With vdW-DF2, we obtain for W3S2 (space group I4/mmm) a volume of 18.4 A^3/atom. Calculations on IrCo4Ag (space group P3m1, #156) with PBEsol yield a volume of 12.3 A^3/atom. With r²SCAN, we obtain for PbSi8C (space group R3m) a volume of 19.7 A^3/atom. With rVV10, we obtain for C16H28CuN2O2 (space group C2/c, #15) (biaxially strained by -0.75% in the (100) plane) a volume of 8.5 A^3/atom. When unstrained C16H28CuN2O2 (C2/c) is measured, the volume is 9.14 Å³/atom (173 K, diffraction). With PET-OMAD-S (machine-learned potential), we obtain for chalcopyrite MgSiN2 (space group I-42d) (-2.4% biaxial strain in the (001) plane) a volume of 10.5 A^3/atom. Calculations on Lu2RhCuGe4 (space group Amm2, #38) with r²SCAN yield a volume of 18.1 A^3/atom. Calculations on Pt6Cu2Zn (space group Fmmm, #69) with PBEsol yield a volume of 14.0 A^3/atom. Calculations on BaCo2Si (space group P63/mmc, #194) with PBEsol (remark: doubtful) yield a volume of 19.4 A^3/atom. With MACE-MPA-0 (machine-learned potential), we obtain for Ge2Si11C (space group Imm2) (at 6 GPa) a volume of 18.0 A^3/atom. Calculations on Ga2AlAs3 (space group Cmc21, #36) with GFN1-xTB (tight binding) yield a volume of 23.2 A^3/atom. With SevenNet-l3i5 (machine-learned potential), we obtain for Pb3H4Br2 (space group P-3m1, #164) a volume of 25.5 A^3/atom. Calculations on ordered Sn0.5Si0.5O2 (space group P321, #150) with r²SCAN yield a volume of 19.3 A^3/atom.